{"compound": "Cu3 Ru1", "space_group": "Fm-3m, No. 225", "method": "HSE06", "magnetization M [μB per atom]": 0.51}
{"compound": "K1 S2 Y1", "space_group": "R-3m, No. 166", "system": "under uniaxial strain of +3% in the [1-100] direction", "method": "MACE-MPA-0 (machine-learned potential)", "volume per atom [Å³/atom]": 26.7, "measured": "unstrained K1 S2 Y1 (R-3m): volume = 25.54 Å³/atom (293 K, diffraction)"}
{"compound": "In6Se7", "space_group": "P21/m", "system": "+0.8% uniaxial strain along [010]", "method": "PET-OMat-S (machine-learned potential)", "elastic strain energy [meV atom⁻¹]": 0.280, "uniaxial tensile stress (negative in compression) [GPa]": 0.410}
{"compound": "Au1 Pd1 Ta2", "space_group": "Pmmm, No. 47", "method": "PBEsol", "calculated energy gap [eV]": 0.00}
{"compound": "Ba1 O6 Pb1 Zr2", "space_group": "Cm, No. 8", "method": "r2SCAN", "remark": "doubtful: it includes the strain energy of another functional's geometry", "relative energy vs. the Amm2 polymorph [meV atom⁻¹]": -0.03}
{"compound": "Al3NAs2", "space_group": "P3m1", "method": "PET-MAD-S 1.6 (machine-learned potential)", "volume per atom [Å³/atom]": 18.4}
{"compound": "N4 Nb1 Ti3", "space_group": "Pm-3m, No. 221", "method": "PBEsol", "formation energy from the elements [eV atom⁻¹]": -1.77}
{"compound": "Al1 B2 N2 P1", "space_group": "P3m1, No. 156", "method": "PBEsol", "remark": "doubtful", "harmonic mean of the directional hole effective masses [m_0]": 0.371}
{"compound": "Na1 Sb2 Se4 Tl1", "space_group": "C2/m, No. 12", "system": "under uniaxial strain of -1% in the [001] direction", "method": "PBEsol", "volume per atom [Å³/atom]": 26.5}
{"compound": "Mo2 O8 Zr1", "system": "atomically thin sheet", "method": "RPBE", "ionisation energy [eV]": 8.52}
{"compound": "Li6NBr3", "space_group": "Fm-3m", "method": "PBEsol", "lattice parameter a [angstrom]": 8.881, "mass density [g cm⁻³]": 2.801, "average distance from each atom to its closest neighbor [angstrom]": 2.210, "shortest Li–neighbor distance in the first coordination shell [angstrom]": 1.890, "distance from Li to its farthest first-shell neighbor [angstrom]": 1.890, "measured": "a = 8.895 Å (diffraction)"}
{"compound": "Al6 Cu2 Ir1", "space_group": "P2/m, No. 10", "system": "8 GPa", "method": "r2SCAN", "volume per atom [Å³/atom]": 15.4}
{"compound": "Se5 Te4", "space_group": "P1, No. 1", "system": "P1 chemical order, 22% hetero-pairs", "method": "PBEsol", "energy measured from that of the P1 ordering with an unlike-pair fraction of 89% [meV atom⁻¹]": 29.04}
{"compound": "ordered Sn0.5Ge2.5N4", "space_group": "I-4, No. 82", "method": "PET-MAD-S 1.6 (machine-learned potential)", "frequency of the lowest Γ-point optical mode (negative values denote imaginary frequencies) [cm-1]": 116.7}
{"compound": "monoclinic NaOH", "system": "(001) plane strained biaxially by -1%", "method": "PET-MAD-S 1.6 (machine-learned potential)", "volume per atom [Å³/atom]": 10.0, "measured": "unstrained NaOH (P21/m): volume = 10.98 Å³/atom (diffraction)"}
{"compound": "Co2NiZn", "space_group": "P4/mmm", "method": "PBEsol", "volume per atom [Å³/atom]": 11.0}